Simulation summary

## AgSn2Se3 (space group C2/m), atomic ordering with C2/m symmetry
MACE-MPA-0 (machine-learned potential) results
bulk modulus B: 52 GPa

## Fe3Rh5 (space group P4/mmm)
BEEF-vdW results
density of states within about 0.2 eV of the Fermi energy: 1.323 states/eV per atom
spin polarization ratio near the Fermi energy: 12.97 %
maximum local spin moment: 2.421 μB

## Mn2CoGe (space group F-43m), under 12 GPa
PBEsol+DMFT results
largest local d moment surviving at long times in the paramagnet: 2.790 μB
largest equal-time local magnetic moment of any d shell: 3.110 μB

## CaCu2O3 (space group Pmmn), under uniaxial strain of +3% in the [100] direction
optB88-vdW results
calculated bandgap energy: 0.0 eV

## CaMgTi2O6 (space group Pmn21)
B1WC results
calculated bandgap energy: 3.9 eV

## C26H26Br2N2O3 (space group P-1)
r²SCAN+D3(BJ) results
calculated minimum direct energy gap: 1.175 eV

## Mo3S4Se2 (space group Cm), at 2 GPa
GFN1-xTB (tight binding) results
remark: doubtful: it relaxed to a cell whose proportions differ from the given one's by over 8%
m_h* (harmonic average over directions): 1.053 m_e

## Cs2K4I5Br (space group Amm2)
HSE results
calculated minimum direct energy gap: 4.782 eV
m_h* (harmonic average over directions): 1.200 m_e

## HgCd3S4 (space group R3m)
AM05 results
remark: doubtful: it includes the strain energy of another functional's geometry
formation energy: -0.5 eV per atom

## LaY3Ag2 (space group P4/mmm), +2.4% uniaxial strain along [110]
SevenNet-l3i5 (machine-learned potential) results
V/N: 28 Å³/atom

## C6H6BIO2 (space group P-1)
r²SCAN+D3(BJ) results
m_h* (harmonic average over directions): 3.595 m_e

## Cs2LiInCl6 (space group Fm-3m), constrained to the Cs2LiFeCl6 lattice
r²SCAN results
remark: doubtful
m_h* (harmonic average over directions): 1.317 m_e

## CaZrN2O8 (space group P-3)
r²SCAN results
density ρ: 3.628 g cm⁻³
average nearest-neighbor distance: 1.532 angstrom
cell parameter a: 4.614 angstrom
c-axis lattice parameter: 7.132 angstrom
average nearest-neighbor distance at the 6-coordinate Zr site: 2.088 angstrom

## Ga3Al5As8 (space group Cm), +1.5% uniaxial strain along [001]
GFN1-xTB (tight binding) results
V/N: 23 Å³/atom

## C10H4N2S2 (space group P-1), +1% (010) biaxial strain
LDA results
average electron effective mass: 2.36 m_e

## C6Cl2N4S2 (space group P21/c), under 2 GPa
HSE06+D3 results
cell parameter a: 3.691 angstrom
unit-cell parameter b: 7.295 angstrom
c-axis lattice parameter: 15.21 angstrom
density ρ: 2.193 g cm⁻³
average nearest-neighbor distance: 1.434 angstrom
shortest S–neighbor distance in the first coordination shell: 1.578 angstrom
experiment: C6Cl2N4S2 (P21/c): a = 3.842, b = 7.434 Å (single crystal, 293 K, single-crystal X-ray diffraction, on the paper's own axes)

## CO2 (space group P42/mnm), under 4 GPa
r²SCAN+D3(BJ) results
remark: without LO-TO splitting
ω_max(Γ): 2380 cm⁻¹
experiment: CO2 (alpha-CO2 (cubic), Pa-3): highest zone-centre phonon = 2344 cm⁻¹ (film, 65 K, infrared transmission spectroscopy)

## Ru3PtGa4 (space group R-3m)
SevenNet-l3i5 (machine-learned potential) results
elastic tensor component C44: 27.28 GPa
ν_H: 0.439
polycrystalline longitudinal sound velocity: 4.480 km/s
isotropic aggregate V_S: 1.476 km/s
Debye temperature Θ_D from the average sound velocity: 206.4 K

## B2 TiRu (space group Pm-3m), -1.5% uniaxial strain along [111]
r²SCAN results
cell parameter a: 3.065 angstrom
density ρ: 8.593 g cm⁻³
average nearest-neighbor distance: 2.619 angstrom
shortest Ru–neighbor distance in the first coordination shell: 2.619 angstrom
largest Ru–ligand distance in the first coordination shell: 2.666 angstrom
mean transverse strain ε_trans: 0.496 %
experiment: unstrained TiRu (CsCl type, Pm-3m): a = 3.06 Å

## TmCuGe (space group P63mc), -1.2% uniaxial strain along [11-20]
SevenNet-0 (machine-learned potential) results
ΔE vs. the undeformed cell: 0.729 meV atom⁻¹
σ_uniaxial (tensile > 0): -1.082 GPa

## ordered Ba0.5Sr0.5FeO3 (space group P4/mmm)
GGA-PBEsol results
magnetic moment per atom: 0.7 μB/atom

## TiCu2Ga5 (space group I4/mmm), +1% biaxial strain in the (001) plane
PET-OMAD-S (machine-learned potential) results
ΔE vs. the undeformed cell: 0.971 meV atom⁻¹
mean in-plane normal stress in the tension-positive convention: 1.080 GPa

## HfVSn2S8 (space group P3m1), +1% (0001) biaxial strain
rev-vdW-DF2 results
cell parameter a: 3.615 angstrom
c-axis lattice parameter: 22.92 angstrom
density ρ: 4.631 g cm⁻³
average nearest-neighbor distance: 2.534 angstrom
shortest Hf–neighbor distance in the first coordination shell: 2.543 angstrom
largest Hf–ligand distance in the first coordination shell: 2.543 angstrom

## V7Ge (space group Pm-3)
GGA-PBEsol results
bulk modulus B: 198 GPa

## NaSrHfNbO6 (space group F-43m), +1% (001) biaxial strain
GGA-PBEsol results
ΔE vs. the undeformed cell: 3.198 meV atom⁻¹
mean in-plane normal stress in the tension-positive convention: 4.156 GPa

## Pd9Ni2Au (space group P4/mmm), at 3 GPa
r²SCAN results
remark: doubtful
V/N: 14 Å³/atom

## Al2GeSe (space group I-42d), under 4 GPa
DD-RSH-CAM results
calculated bandgap energy: 1.7 eV

## HfGeO4 (space group I-4m2), constrained to the TiGeO4 lattice
M08-HX results
calculated bandgap energy: 9.4 eV

## alpha-cristobalite SiO2 (space group P41212)
rigid-ion Morse (force field) results
V/N: 13 Å³/atom
experiment: volume = 14.11 Å³/atom (10 K, diffraction)

## V7Ru (space group Im-3m)
PBEsol+SOC results
calculated bandgap energy: 0.0 eV

## Sc4PdPt2Ga (space group R-3m)
LDA results
remark: doubtful: it includes the strain energy of another functional's geometry
formation energy: -1.0 eV per atom

## ordered Mn8Sn0.5Ge0.5 (space group C2/m)
r²SCAN results
density ρ: 8.812 g cm⁻³
average nearest-neighbor distance: 2.327 angstrom
cell parameter a: 8.332 angstrom
unit-cell parameter b: 7.556 angstrom
c-axis lattice parameter: 7.070 angstrom
conventional unit cell angle β: 115.0 °